Calculated properties

When zinc titanium nitride (ZnTiN2) (Cc) is calculated with HSE06, the calculated band gap is 3.01 eV.
When EuIn23As8Se23Br (Cm) is calculated with HSE06, the calculated band gap is 0.90 eV.
We ran an optimally tuned hybrid with spin-orbit coupling on RbCu2PaS4 (C2/m) and found that its calculated band gap is 2.01 eV.
When HgCdTi2O6 (R3) is calculated with HSE06, the calculated band gap is 3.56 eV.
We ran HSE06 on Y2AlRh2F15 (R-3c) and found that its calculated band gap is 3.88 eV.
We ran HSE06 on Lu3BiS6 (Ia-3) and found that its calculated band gap is 2.53 eV.
When ZnInAlTiN4 (Pc) is calculated with HSE06, the calculated band gap is 3.70 eV.
We ran r2SCAN on YLF (LiYF4) (I-43d) and found that its calculated band gap is 8.40 eV. In the lab, LiYF4 (scheelite, I41/a) shows a band gap of 10.3 eV (single crystal).
When ordered Ga0.5Al1.5O3 (P2_1/c) is calculated with HSE06, the calculated band gap is 5.78 eV. As measured, Ga0.5Al1.5O3 (alloy, R-3c) has a band gap of 7.88 eV (film, XPS energy-loss onset).
When Si2AsH4 (R-3) is calculated with r2SCANh, the calculated band gap is 4.93 eV.
When Cu3AsS4 (Pmn21) is calculated with r2SCANh, the calculated band gap is 0.97 eV. In the lab, it shows a band gap of 1.3 eV (enargite).
When Hg2(S2)(SO4) (P2_1/m) is calculated with HSE06, the calculated band gap is 3.29 eV.
When CsNdMgTe3 (Cmcm) is calculated with HSE06 (remark: 4f levels left out), the calculated band gap is 2.22 eV.
When LiCuP2N4 (C2221) is calculated with HSE06, the calculated band gap is 4.38 eV.
When Sn3WS5 (Pc) is calculated with HSE06+D3, the calculated band gap is 0.91 eV.
We ran HSE06 on RbTl3V2O7 (P3m1) and found that its calculated band gap is 3.98 eV.
When B3ON2F (Pnma) is calculated with HSE06, the calculated band gap is 6.43 eV.
When GaGeO2(AsO4) (C2) is calculated with DD-r2SCANH with spin-orbit coupling, the calculated band gap is 7.09 eV.
When Cr2SnF8 (P-1) is calculated with r2SCAN, the calculated band gap is 2.77 eV.
We ran r2SCAN on BaMg3GeN4 (I4/m) and found that its calculated band gap is 2.55 eV.
When K10Na8Ge16O (P1) is calculated with HSE06, the calculated band gap is 1.36 eV.
We ran HSE06 on Cr2HfO8 (P-1) and found that its calculated band gap is 3.25 eV.
When AgPt2Se3 (P-3m1) is calculated with G0W0 with spin-orbit coupling, the calculated band gap is 0.21 eV.
We ran HSE06 on Na2Sr7O8 (P-3m1) and found that its calculated band gap is 4.87 eV.